[r2SCANh] Y-211 (Y211): volume = 13.6 Å³ per atom [experimental value: volume 13.64 Å³/atom (293 K, diffraction)]
[rVV10] potassium peroxide (Cmce, No. 64): volume = 19.0 Å³ per atom [experimental value: volume 19.10 Å³/atom (diffraction)]
[HSE06] CdCl2 (R-3m), on the r2SCAN+rVV10 structure: theoretical band gap = 4.92 eV [experimental value: band gap 6.4 eV (single crystal, near-normal-incidence reflectance)]
[MS2] bixbyite indium(III) oxide (Ia-3, No. 206): bulk modulus = 162 GPa [experimental value: bulk modulus 192.7 GPa (cubic bixbyite, single crystal)]
[B3LYP] Ti2Ga (P63/mmc): lattice constant a = 4.560 Å, lattice constant c = 5.518 Å [experimental value: a = 4.514 Å (B8_2 (Ni2In type))]
[HSE06+D3] 1T-titanium diselenide (remark: without LO-TO splitting): top optical phonon = 339 cm⁻¹
[B3LYP] YbFe2O4 (R-3m): theoretical band gap = 0.00 eV [experimental value: YbFe2O4 (R-3m): optical gap 0.1 eV (approximate, linear extrapolation of absorption coefficient, ~50 nm film on YSZ (111), optical absorption edge extrapolation)]
[LAK] rock-salt zirconium nitride (Fm-3m, No. 225): isotropic shear modulus = 149 GPa, isotropic Young's modulus = 373 GPa, isotropic Poisson's ratio = 0.251, elastic constant C11 = 520 GPa, elastic constant C12 = 114 GPa, elastic constant C13 = 114 GPa [experimental value: shear modulus 153 GPa (rock salt, average shear modulus), Young's modulus 510 GPa (fcc), Poisson's ratio 0.25, C11 471 GPa (295 K, neutron scattering), C12 88 GPa (rock salt)]
[revPBE+D3] crocoite (lead chromate) (remark: D3 may have made this false): volume = 15.0 Å³ per atom [experimental value: volume 14.62 Å³/atom (diffraction)]
[LDA] In(OH)3 (R-3): energy of formation = -1.55 eV per atom [experimental value: In(OH)3 (Im-3): formation enthalpy -895 kJ/mol (298 K)]
[rev-vdW-DF2] CsCl-type CsBr (Pm-3m): longitudinal speed of sound = 2.58 km/s, transverse speed of sound = 1.50 km/s, Debye temperature = 146 K [experimental value: longitudinal speed of sound 2.464 km/s (CsCl structure, polycrystal, derived from elastic constants and density, VRH average), transverse speed of sound 1.393 km/s (CsCl structure, polycrystal, derived from elastic constants and density, VRH average), Debye temperature 149.5 K (CsCl structure, from elastic constants, near 0 K)]
[PBE+D3] 2H-SnS2 (P-3m1) (remark: the highest polar mode's): TO phonon at Γ = 333 cm⁻¹
[r2SCAN] ZnTe (F-43m): electronic permittivity = 7.85 [experimental value: electronic permittivity 7.28]
[vdW-DF-cx] sulvanite-type copper niobium sulfide: volume = 20.0 Å³ per atom [experimental value: volume 20.80 Å³/atom (294 K, diffraction)]
[revPBE+D3] CeNi2Al3 (P6/mmm): net moment = 0.00 μB per atom
[HSE06] monazite neodymium phosphate: isotropic shear modulus = 59.8 GPa, isotropic Young's modulus = 154 GPa, isotropic Poisson's ratio = 0.288, elastic constant C11 = 258 GPa, elastic constant C12 = 72.7 GPa, elastic constant C13 = 78.2 GPa [experimental value: shear modulus 61 GPa (polycrystal), Young's modulus 164 GPa (polycrystal)]